At the PBEsol level, trigonal ScAl₂N₃ [P3m1] shows a volume of 11.6 Å³/atom. According to PET-MAD-S 1.6+D3(BJ) (machine-learned potential), trigonal ordered W₀.₂₅Mo₀.₇₅SSe [P3m1] (uniaxial strain ∥ [112̄0]: -1.5%) has a volume of 19.0 Å³/atom. At the rev-vdW-DF2 level, trigonal ordered WSe₀.₅Te₁.₅ [P3m1] shows a volume of 24.2 Å³/atom. At the PBEsol level, CsTlNb2O7 [P4/mmm] shows a volume of 15.4 Å³/atom. In experiments on Zr3GeO8 (I-42m), the volume is 10.91 Å³/atom (diffraction). According to rigid-ion Morse (force field), tetragonal Zr₃GeO₈ [P4̄m2] (remark: doubtful) has a volume of 10.6 Å³/atom. At the PBEsol level, tetragonal ordered InP₀.₅As₀.₅ [P4̄m2] shows a volume of 26.8 Å³/atom. At the r2SCAN level, monoclinic Zr₅Hf₂N₇ [C2/m] (C2/m configuration, 48% heteroatomic pairs) shows a volume of 11.9 Å³/atom. At the GFN1-xTB (tight binding) level, monoclinic Ni₇PtSi₈ [Cm] (uniaxial strain ∥ [010]: -1.5%) (remark: doubtful: it relaxed to a cell whose proportions differ from the given one's by over 8%) shows a volume of 14.2 Å³/atom. According to r2SCAN, monoclinic ordered Zr₀.₂₅Ti₀.₇₅Si [P2₁/m] (uniaxial strain ∥ [010]: +0.75%) has a volume of 15.6 Å³/atom. Experimentally, CoP (Pnma) has a volume of 11.66 Å³/atom (diffraction). At the r2SCAN level, hexagonal cobalt monophosphide (CoP) [P6₃/mmc] shows a volume of 11.7 Å³/atom. According to PET-OMat-S (machine-learned potential), trigonal BAlAsBi [P3m1] has a volume of 21.2 Å³/atom. At the PBEsol level, cubic ordered HgSe₀.₇₅S₀.₂₅ [P4̄3m] shows a volume of 28.1 Å³/atom.